{"compound": "Ba2BiSbO6", "space_group": "Fm-3m", "system": "(001) plane strained biaxially by -1.2%", "method": "r2SCAN", "computed bandgap energy [eV]": 2.17}
{"compound": "rhombohedral barium metatitanate", "system": "uniaxial strain ε = -2% along [0001]", "method": "rigid-ion Morse (force field)", "remark": "doubtful", "strain energy E_s [meV atom⁻¹]": 5.061, "applied uniaxial stress (σ > 0 for tension) [GPa]": -6.349}
{"compound": "zinc tin nitride", "space_group": "P-6m2", "method": "PBE+D3(BJ)", "crystallographic density D_x [g/cc]": 5.956, "average nearest-neighbor distance [angstrom]": 1.990, "unit-cell parameter a [angstrom]": 3.447, "c-axis length [angstrom]": 5.748, "average Sn-site bond length (3 nearest neighbors) [angstrom]": 1.990}
{"compound": "Ta2O5", "space_group": "Cmmm", "method": "r2SCAN", "remark": "doubtful: it includes the strain energy of another functional's geometry", "relative energy vs. the I4/mmm polymorph [meV atom⁻¹]": -162.8}
{"compound": "AgCrGe2O6", "space_group": "C2/c", "method": "PBE+U", "volume [Å³ per atom]": 12.4}
{"compound": "La2LuAlO6", "space_group": "C2/m", "system": "-3.6% uniaxial strain along [010]", "method": "r2SCAN", "unit-cell parameter a [angstrom]": 9.776, "b [angstrom]": 5.414, "c-axis length [angstrom]": 5.732, "crystallographic density D_x [g/cc]": 7.612, "average nearest-neighbor distance [angstrom]": 2.034, "shortest bond length from O to its first coordination sphere [angstrom]": 1.880}
{"compound": "NaCl-type tin antimonide", "method": "PET-OMAD-S (machine-learned potential)", "bulk modulus B_0 [GPa]": 55}
{"compound": "Si7C4Ge3", "space_group": "Imm2", "system": "-3.6% biaxial (001) strain at constant perpendicular cell length", "method": "PBEsol", "average nearest-neighbor distance [angstrom]": 1.961, "shortest bond length from C to its first coordination sphere [angstrom]": 1.861, "longest C–X distance (X = first-shell neighbor) [angstrom]": 1.895}
{"compound": "SrCr2As2", "space_group": "I4/mmm", "system": "uniaxial ε_[001] = +3.6%, ε_⊥ = 0", "method": "PBE", "magnetization M [μ_B/atom]": 0.00}
{"compound": "Sc2Se2Te", "system": "freestanding sheet, +1.2% in-plane biaxial strain", "method": "r2SCAN", "lowest zone-center optical phonon frequency (negative if imaginary) [cm-1]": 58.35}
{"compound": "ZrNiSi2", "space_group": "Pmn21", "system": "+1.6% biaxial strain in the (001) plane", "method": "PBE+rVV10L", "density of states within about 0.2 eV of the Fermi energy [states/eV per atom]": 0.287}
{"compound": "Cu6GaSn", "space_group": "Pmm2", "system": "+1.6% biaxial strain in the (001) plane", "method": "PBEsol", "longest Sn–X distance (X = first-shell neighbor) [angstrom]": 2.712, "strain component in the direction normal to (001) [%]": -1.702}
{"compound": "NbMo", "space_group": "R-3m", "method": "MACE-MPA-0 (machine-learned potential)", "volume [Å³ per atom]": 17.2}
{"compound": "GeSn4S2Te3", "space_group": "I4mm", "method": "PET-MAD-S 1.6 (machine-learned potential)", "lowest zone-center optical phonon frequency (negative if imaginary) [cm-1]": -125.6}
{"compound": "wurtzite indium mononitride", "method": "PET-OMat-S+D3(BJ) (machine-learned potential)", "volume [Å³ per atom]": 15.7, "experimental value": "volume = 15.39 Å³/atom (diffraction)"}
{"compound": "Ga3BP3Sb", "space_group": "Pmm2", "method": "LDA", "remark": "doubtful", "density of states within about 0.2 eV of the Fermi energy [states/eV per atom]": 0.060}